First-principles data

At the DFT-r2SCAN level, Ca₃PBrCl₂ (P4/mmm) shows a formation energy from the elements of -2.24 eV atom⁻¹.
According to PBEsol+DMFT, Al₁₂AgCuPt₂Ru₂ (I4mm) has a highest long-lived on-site d-electron moment in the paramagnetic (PM) phase of 0.038 μB, a largest instantaneous d-shell moment m_inst of 1.358 μB and a mass enhancement m*/m of 1.024.
According to r2SCAN+D3(BJ), ZnAgSrSi₂ (I4̄m2) has a volume of 19.2 Å³ per atom.
In the lab, undoped GeO2 (rutile, P42/mnm) shows a band gap of 4.68 eV (10 K, optical absorption). At the DD-r2SCANH level, indium incorporated on the germanium sublattice in GeO₂ (Pnma) (site fraction 1/8) shows a calculated largest energy gap near the Fermi level of 2.991 eV, a total magnetic moment per cell of 1 μB and a maximum local spin moment of 0.746 μB.